Simulation summary

MS0 predicts that Sr4PbTeSe4 in I4/m, tetragonal (remark: doubtful: it includes the strain energy of another functional's geometry) has an E_form of -1.82 eV/atom.
DFT-PBEsol gives MgZn4Se5 in I-4, tetragonal an atomic volume of 23.1 A^3/atom.
In the lab, GaAs (F-43m) shows a formation enthalpy of -71 kJ/mol (298 K). DFT (LDA) gives zinc-blende gallium arsenide an E_form of -0.32 eV/atom.
DFT-HSE06 predicts that Ge3Si in P-4m2, tetragonal has a computed bandgap energy of 0.95 eV.
GAM predicts that BaCu2Se2 in P-3m1 has an E_form of -0.58 eV/atom.
DFT (LDA) predicts that PdTe5 in P2/m has an atomic volume of 27.2 A^3/atom.
MACE-MPA-0+D3(BJ) (machine-learned potential) gives AgHg2InSe2S2 in Fmm2, orthorhombic a K_0 of 50 GPa.
PET-OMat-S (machine-learned potential) gives WP4 in C2/m a min. optical phonon freq. at Γ (imag. as negative) of 186.7 1/cm.
Experimentally, V3Ir (Pm-3n) has a band gap of 0 eV (A15, a metal, no gap). rMS-RPBEl gives A15 V3Ir a computed bandgap energy of 0.00 eV.
EAM (force field) gives TaTi2Mo5 in I4/mmm, tetragonal a K_0 of 209 GPa.
HSE06+BSE predicts that orthorhombic LaGaO3 in Pnma has an index of refraction n at a wavelength of 589 nm accounting for electron-hole attraction of 2.167.
DFT-PBEsol predicts that AlB4N5 in Imm2, orthorhombic (at p = 12 GPa) (remark: without LO-TO splitting) has an ω_max(Γ) of 1176 1/cm.
DFT-HSE06 gives Ag3Al5 in Pmm2, orthorhombic (remark: doubtful: it includes the strain energy of another functional's geometry) an E_form of 0.00 eV/atom.
DFT-HSE06 gives MgGaP in P4/nmm, tetragonal an atomic volume of 19.5 A^3/atom.
SevenNet-0 (machine-learned potential) predicts that TaTiCN in P-6m2 has a K_0 of 249 GPa.
Experiment gives LaAlGe (I41md) a volume of 23.23 Å³/atom (diffraction). DFT-PBEsol predicts that lanthanum aluminum germanide in I41md, tetragonal has an atomic volume of 22.8 A^3/atom.